First-principles data

Compound  Space group  System  experiment  Functional  Remark  Result
I$_8$Br$_3$Cl  P1  -  -  optB86b-vdW  -  electron effective mass 0.78 m_e
La$_4$Mg$_3$Ga  R$\bar{3}$m  pressurized to 3 GPa  -  r2SCAN  -  density of states within about 0.2 eV of the Fermi level 0.942 states/eV per atom
MoSTe  R3m  -1% isotropic strain within the (0001) plane  -  GW (G0W0@r²SCAN)  -  calculated band gap 0.8 eV
AlS₆ScY₂  R3  -  -  HSE06  -  volume 22 Å³/atom
BeZn$_3$Se$_3$Te  R3m  -  -  r²SCAN+D3(BJ)-ATM  doubtful: it includes the strain energy of another functional's geometry  formation energy -0.7 eV/atom
In3AlN3As  Cm  on the lattice of Ga3AlN3As  -  PBEsol  -  density of states within about 0.2 eV of the Fermi level 0.112 states/eV per atom
CaClI  C2/m  pressurized to 0.5 GPa  -  r²SCAN+D3(BJ)  -  calculated band gap 4.5 eV
AlB2-type CaSi2  P6/mmm  at 10 GPa  CaSi2 (layered Zintl phase, R-3m) at ambient pressure: highest zone-centre phonon = 415 cm⁻¹ (powder, Raman spectroscopy)  LDA  without LO-TO splitting  highest zone-center phonon 492 cm-1
TaNb$_5$C$_3$  R3  -  -  PET-MAD-S 1.6 (machine-learned potential)  -  formation energy -0.6 eV/atom
Rb$_2$LuScS$_4$  P2/m  -  -  PBEsol  -  volume 24 Å³/atom
Cu2NiSiO4  P2/m  -1.6% uniaxial strain along [001]  -  GW (G0W0@HSE06)  -  calculated band gap 3.4 eV
Cs$_2$PoI$_6$  I4/m  +4.5% isotropic strain within the (001) plane  unstrained Cs2PoI6 (Fm-3m): volume = 45.52 Å³/atom (diffraction)  PBEsol  -  volume 46 Å³/atom
CsLuSSe  R3m  -  -  r2SCAN  doubtful  hole mass (harmonic mean over directions) 0.573 m_e
BaLaCu$_2$As$_2$  P$\bar{3}$m1  -  -  r2SCAN  -  resistivity at 300 K 99 μΩ cm
SnGe$_3$O$_6$  R3  -  -  HSE06+BSE  -  energy of the lowest bright exciton 3.868 eV; refractive index at 589 nm with excitons 2.260
AgInSe2  R3m  -  AgInSe2 (I-42d): formation enthalpy = -241.8 kJ/mol, or -0.6265 eV/atom  PBEsol+D3  doubtful: it includes the strain energy of another functional's geometry  formation energy -0.3 eV/atom
RbCuSe  I4/mmm  -  -  PBEsol  doubtful  mean electronic relative permittivity 3.691; long-wavelength refractive index (mean over directions) 1.921
FeNi$_5$  Cmmm  using the PdNi$_5$ cell parameters  -  LDA  -  density of states within about 0.2 eV of the Fermi level 1.087 states/eV per atom; spin polarisation near the Fermi level -68.29 %; largest spin moment on one atom 2.792 μB
GdSnN  P4/nmm  at 2 GPa  -  HSEsol  without LO-TO splitting  highest zone-center phonon 550 cm-1
W2Ru5Ag  Amm2  -  -  r2SCAN  -  density 14.19 g/cm³; mean distance to the nearest neighbour 2.674 Å; lattice constant a 4.379 Å; lattice constant b 5.544 Å; lattice constant c 9.456 Å; mean distance from the Ag site to its 12 nearest neighbours 2.739 Å
ZnHgSnGeP4  I-4  -  -  AM05  -  volume 22 Å³/atom
Mg$_3$V$_2$O$_8$  Cmce  +1% isotropic strain within the (001) plane  unstrained Mg3V2O8 (Cmce): static permittivity = 9.4 (ceramic, microwave frequency)  PBEsol  -  static dielectric constant 10
Co$_2$CuIn  P4/mmm  -  -  HSE06  -  calculated band gap 0.0 eV
Mg2Ge2PBi2As  C2  -  -  r2SCAN  -  density 5.299 g/cm³; mean distance to the nearest neighbour 2.525 Å; lattice constant a 13.23 Å; lattice constant b 6.328 Å; lattice constant c 6.004 Å; β of the conventional cell 116.5 °
Ti$_3$Mo$_2$Pt  P4/mmm  -  -  r2SCAN  -  density 9.383 g/cm³; mean distance to the nearest neighbour 2.716 Å; lattice constant a 3.176 Å; lattice constant c 9.311 Å; mean distance from the Pt site to its 14 nearest neighbours 2.918 Å
CdPt$_2$Si$_2$  C2/m  using the MgPt$_2$Si$_2$ cell parameters  -  r2SCAN  -  calculated band gap 0.0 eV
HfSn$_2$Se$_6$  R$\bar{3}$  -  -  HSE06+D3(BJ)  -  calculated smallest direct gap 1.172 eV
Rb2Sc2F4Br3Cl  I4mm  -  -  r2SCAN  -  calculated band gap 4.0 eV
KGaSe$_3$  Cmc2$_1$  -  -  TPSS  doubtful: it includes the strain energy of another functional's geometry  formation energy -0.6 eV/atom
SrNiAuCd  R3m  +3% biaxial strain in the (11-20) plane  -  r2SCAN  -  calculated band gap 0.0 eV
CsCaP  P4/nmm  -  -  PBEsol  -  volume 33 Å³/atom
ZrRuC  P-62m  -  -  WC  -  density of states within about 0.2 eV of the Fermi level 0.532 states/eV per atom